Calculated properties

formula & symmetry & case & functional & remark & result & experiment \\
\hline
Ba3Zn2O5 & Immm & - & HSE & - & heat of formation -2.0 eV/atom & - \\
PdPtS2 & Pmmm & - & GGA-PBEsol & - & atomic volume 18 Å³/atom & - \\
NbS$_4$Y & P2/c & same cell size and shape as LaNbS$_4$ & r²SCAN & - & lowest zone-center optical phonon frequency (negative if imaginary) 69.11 cm^-1 & - \\
Ni5Ag3 & Cmmm & on the lattice of Pd5Ag3 & r²SCAN & - & calculated band gap E$_g$ 0.0 eV & - \\
Ba$_2$BiLaO$_6$ & C2/m & uniaxial [010] strain of -4.5%, laterally clamped & HSE & - & calculated band gap E$_g$ 3.8 eV & unstrained Ba2BiLaO6 (monoclinic double perovskite, C2/m): optical gap = 1.77 eV (powder, diffuse reflectance) \\
AlCuNiPt & Pmmm & same cell size and shape as AgPtCuAl & OFR2 & - & electronic DOS in a window of about ±0.2 eV centered on the Fermi energy 0.305 states/eV per atom; Fermi-surface average of v$_F$ 4.025 10⁵ m/s; maximum spin magnetic moment on a single atom 0.000 Bohr magnetons & - \\
C$_2$SiTi & P$\bar{4}$m2 & uniaxial [100] strain of +0.8% & HSE & - & calculated band gap E$_g$ 1.7 eV & - \\
Ge4SnSSe4 & R3m & +1.5% uniaxial strain along [1-100] & r²SCAN & - & atomic volume 24 Å³/atom & - \\
stannite Cu2HgSnSe4 & I-42m & - & r²SCAN & - & lowest zone-center optical phonon frequency (negative if imaginary) 35.99 cm^-1 & - \\
CHf$_8$N & Fm$\bar{3}$m & same cell size and shape as Ti$_8$CN & GGA-PBEsol & without LO-TO splitting & maximum zone-center phonon frequency (no LO-TO splitting) 777 cm^-1 & - \\
GaY$_2$Zn$_6$ & P$\bar{3}$m1 & - & r²SCAN & - & heat of formation -0.4 eV/atom & - \\
Fr$_2$H$_6$K$_3$Rb & Cm & - & PET-MAD-S 1.6 (machine-learned potential) & - & modulus of rigidity (Hill average) 9.31 GPa; E$_{VRH}$ 22.97 GPa; highest Γ-point phonon frequency of the simulation cell 729.8 cm^-1; formation energy referenced to the P$\bar{3}$m1 phases of FrK$_2$H$_3$ and FrRb$_2$H$_3$ 1.304 meV/atom; Hill-averaged Poisson ratio 0.234; longitudinal wave velocity of the polycrystalline aggregate 2.847 km/s & - \\
Au2LiZn4 & R-3m & - & HSE & doubtful: it includes the strain energy of another functional's geometry & heat of formation -0.3 eV/atom & - \\
GeHfMo & Pnma & - & GGA-PBEsol & - & lowest zone-center optical phonon frequency (negative if imaginary) 83.06 cm^-1 & - \\
AuLaO$_2$ & P6$_3$/mmc & - & r²SCAN & - & atomic volume 16 Å³/atom & - \\
AgIn$_3$Ir$_2$ & P4/mmm & - & DFT-LDA & - & atomic volume 17 Å³/atom & - \\
AuIn$_2$PtTi$_2$ & P$\bar{6}$m2 & - & r²SCAN & - & calculated density 11.12 g/cm³; mean nearest-neighbour distance 2.703 angstrom; cell length a 4.641 angstrom; cell parameter along the c axis 5.745 angstrom; avg. NN distance at the Au site (11 neighbors) 2.928 angstrom & - \\
Cd$_2$S$_2$SnTe & P3m1 & - & GGA-PBEsol & - & heat of formation -0.4 eV/atom & - \\
Cu$_4$Te$_4$Ti & I$\bar{4}$2m & P = 4 GPa & r²SCAN & - & calculated band gap E$_g$ 1.0 eV & - \\
BeHg$_3$S$_4$ & P$\bar{4}$3m & - & PET-OMat-S (machine-learned potential) & - & atomic volume 23 Å³/atom & - \\
NaCl-type cadmium(II) sulfide & - & uniaxial [001] strain of +3% & HSE & without LO-TO splitting & maximum zone-center phonon frequency (no LO-TO splitting) 146 cm^-1 & CdS (F-43m): highest zone-centre phonon = 246 cm⁻¹ (film, 4.1 nm, 100 K, in situ resonant Raman) \\
Al$_2$Ga$_3$P$_4$Sb & R3m & - & vdW-DF-cx & doubtful: the gap is so narrow that the bands may be crossed or inverted & calculated smallest valence-to-conduction band gap at the same k-point 0.139 eV & - \\
Pb3SnSeTe3 & P4/mmm & +2% biaxial strain in the (001) plane & GFN1-xTB (tight binding) & - & lowest zone-center optical phonon frequency (negative if imaginary) -103.7 cm^-1 & - \\
ordered Hg$_{0.8}$Zn$_{0.2}$S & I$\bar{4}$m2 & - & HSE & - & calculated smallest valence-to-conduction band gap at the same k-point 0.754 eV & - \\